Calculated properties

crystal & symmetry & case & theory & result & experiment \\
\hline
ZnCuCa$_{2}$ & P6$_{3}$/mmc & - & GGA-PBEsol & line resistivity at 8 nm linewidth and 300 K (square cross-section) 22.7 μΩ-cm & - \\
delafossite FeCuO$_{2}$ & R$\bar{3}$m & - & r2SCAN+U & magnetic moment 0.00 μB/atom & saturation moment per atom = 1.25 μB (delafossite, rhombohedral, powder, in a saturating field, 8 K, pulsed-field magnetization) \\
AlReSi & C2/m & - & r2SCAN+rVV10 & theoretical density 9.96 g/cm³; energy relative to competing phases 32 meV atom⁻¹; atomization energy per atom 5.95 eV per atom & - \\
Al$_{3}$BeCa & I4mm & - & GGA-PBEsol & phonon-limited resistivity along the most conductive direction at 300 K 6.92 μΩ-cm; ratio of the resistivity along the least conductive direction to that along the most conductive 4.44; Ziman resistivity ρ$_{e}$-ph at T = 77 K 0.80 μΩ-cm; temperature coefficient of resistivity (TCR) due to electron-phonon scattering at 300 K 0.417 % per K; electron momentum relaxation time at 300 K (Drude model) 24.0 fs; PBEsol plasma energy 4.68 eV & - \\
Heusler InPd$_{2}$Sc & - & - & linear response in PBEsol & electron-phonon coupling constant λ 0.47 & - \\
Li2Au & P6/mmm & - & r²SCAN & theoretical density 7.87 g/cm³; atomization energy per atom 2.64 eV per atom; electronic DOS g(E$_{F}$) 0.345 per eV per atom & - \\
demicheleite-(Cl) (BiSCl) & Pnma & temperature: 300, bands: hse06, carriers: electrons, doping: 19 & strained cells' levels (r2SCAN, without spin-orbit coupling) & deformation potential Ξ of the conduction band 1.9 eV & - \\
PtPdTe$_{3}$ & R$\bar{3}$m & - & r2SCAN, for the best-conducting or the mean polarisation & energy ħω_pl of the lowest plasma resonance (highest-conductivity or mean polarisation) 18.84 eV & - \\